[r2SCAN+D3(BJ)] ZrSnS4 (space group P2/m, #10): unit-cell parameter a = 5.896 Å, b lattice parameter = 3.653 Å, lattice constant c = 6.411 Å, density ρ = 4.069 g/cm³, avg. NN distance r_NN = 2.553 Å, mean Sn–neighbor distance (6 nearest neighbors) = 2.572 Å
[DFT (PBE)] Ba2ZrTiO6 (space group Fm-3m): unit-cell parameter a = 8.261 Å
[r2SCAN+D3(BJ)] MoVS4 (space group P-6m2, #187), Sb incorporated on the vanadium sublattice (Sb_V), 1 out of 4: unit-cell parameter a = 3.234 Å, lattice constant c = 12.14 Å, average nearest-neighbor distance at the 6-coordinate dopant site = 2.504 Å, change in cell volume per atom = 3.903 %
[r2SCAN meta-GGA] TiVSi4 (space group P2_1/m, #11), Zn incorporated on the Si sublattice (Zn_Si) (site 3 of 4), with 6.25% zinc: unit-cell parameter a = 6.785 Å, b lattice parameter = 3.568 Å, lattice constant c = 6.934 Å, average nearest-neighbor distance at the 12-coordinate dopant site = 2.725 Å, change in cell volume per atom = 0.162 %
[PBE+D3(BJ)] YCI (space group C2/m): unit-cell parameter a = 7.191 Å, b lattice parameter = 3.850 Å, lattice constant c = 10.35 Å [measured: a = 7.174, b = 3.866, c = 10.412 Å (diffraction structure determination, on the paper's own axes)]
[r2SCAN meta-GGA] cubic barium dichloride (space group Fm-3m, #225): unit-cell parameter a = 7.334 Å [measured: a = 7.34 Å (fluorite)]
[DFT (PBEsol)] zircon-type lutetium orthophosphate (space group I4_1/amd, #141): unit-cell parameter a = 6.795 Å, lattice constant c = 5.951 Å [measured: a = 6.783, c = 5.947 Å (diffraction)]
[PBE+D3(BJ)] Ti2ZrS6 (space group P-3m1, #164), vanadium incorporated on the Zr sublattice, 1 out of 4: unit-cell parameter a = 3.419 Å, lattice constant c = 16.61 Å, average nearest-neighbor distance at the 6-coordinate dopant site = 2.388 Å, change in cell volume per atom = -2.867 %
[DFT (PBEsol)] rocksalt lithium chloride: unit-cell parameter a = 5.073 Å [measured: a = 5.14 Å (NaCl structure, 298 K)]
[DFT (PBEsol)] WSiC2 (space group P3m1), N substituting for C (next to 4 Si), under -0.5% of biaxial strain in the (0001) plane (on the ordered crystal's own axes), 1 in 16: unit-cell parameter a = 3.077 Å, lattice constant c = 11.14 Å, average nearest-neighbor distance at the 4-coordinate dopant site = 1.921 Å, change in cell volume per atom = 0.177 %
[DFT (PBEsol)] rocksalt scandium mononitride (space group Fm-3m, #225), C incorporated on the N sublattice (CN), 1 out of 16: unit-cell parameter a = 4.484 Å, average nearest-neighbor distance at the 6-coordinate dopant site = 2.259 Å, change in cell volume per atom = 0.804 %
[DFT (PBE)] face-centered cubic copper, substitutional Ag atom (AgCu), with 6.25% silver: unit-cell parameter a = 3.680 Å, average nearest-neighbor distance at the 12-coordinate dopant site = 2.647 Å, change in cell volume per atom = 3.022 %
[DFT (PBEsol)] Si2CGe (space group P3m1, #156), Al incorporated on the Si sublattice (AlSi) (4-fold site), 1 out of 18: unit-cell parameter a = 3.372 Å, lattice constant c = 6.064 Å, d_avg (doped site to nearest atom) = 1.956 Å, change in cell volume per atom = -1.013 %
[r2SCAN+D3(BJ)] Hf3Zr2Se10 (space group P-3m1), P substituting for Se (site 1 of 5), 1 in 30: unit-cell parameter a = 3.762 Å, lattice constant c = 30.62 Å, average nearest-neighbor distance at the 3-coordinate dopant site = 2.540 Å, change in cell volume per atom = -1.226 %
[DFT (PBE)] NiCuAl3 (space group P3m1), Co substituting for Ni, 25% Co: unit-cell parameter a = 4.100 Å, lattice constant c = 4.932 Å, average nearest-neighbor distance at the 11-coordinate dopant site = 2.550 Å, change in cell volume per atom = -0.220 %
[r2SCAN meta-GGA] Ga2Al2AsSb3 (space group Pm): unit-cell parameter a = 7.390 Å, b lattice parameter = 4.268 Å, lattice constant c = 7.393 Å
[DFT (PBE)] zinc telluride (space group F-43m, #216), As incorporated on the Te sublattice (AsTe), with 12.5% arsenic: unit-cell parameter a = 6.096 Å, average nearest-neighbor distance at the 4-coordinate dopant site = 2.447 Å, change in cell volume per atom = -3.241 %
[DFT (PBEsol)] CaCu5-type SrCu5 (space group P6/mmm, #191): unit-cell parameter a = 5.182 Å, lattice constant c = 3.952 Å, density ρ = 7.324 g/cm³, avg. NN distance r_NN = 2.564 Å, mean Cu–neighbor distance (6 nearest neighbors) = 2.501 Å [measured: a = 5.261, c = 4.058 Å (diffraction)]
[DFT (PBE)] MgZnO2 (space group Pmn21), Cu substituting for Zn, 1 in 8: unit-cell parameter a = 3.304 Å, b lattice parameter = 5.686 Å, lattice constant c = 5.221 Å, average nearest-neighbor distance at the 4-coordinate dopant site = 2.014 Å, change in cell volume per atom = -0.133 %
[DFT (PBEsol)] In3AuSn (space group Cm): unit-cell parameter a = 22.10 Å, b lattice parameter = 3.498 Å, lattice constant c = 3.138 Å, density ρ = 9.129 g/cm³, avg. NN distance r_NN = 3.005 Å, angle β between the conventional lattice vectors a and c = 98.09 °
[DFT (PBE)] HfSn3C4 (space group P-43m, #215): unit-cell parameter a = 5.081 Å
[DFT (PBEsol)] Sn3GeSi8 (space group Cm): unit-cell parameter a = 15.00 Å, b lattice parameter = 4.028 Å, lattice constant c = 9.678 Å
[PBE+D3(BJ)] WSeTe (space group P-3m1): unit-cell parameter a = 3.382 Å, lattice constant c = 13.25 Å, density ρ = 9.878 g/cm³, avg. NN distance r_NN = 2.601 Å, average layer spacing d_avg = 6.625 Å
[DFT (PBEsol)] YCuOS (space group Pmm2, #25), with +1.6% equibiaxial strain parallel to (001) in the ordered crystal's frame: unit-cell parameter a = 3.880 Å, b lattice parameter = 4.301 Å, lattice constant c = 4.027 Å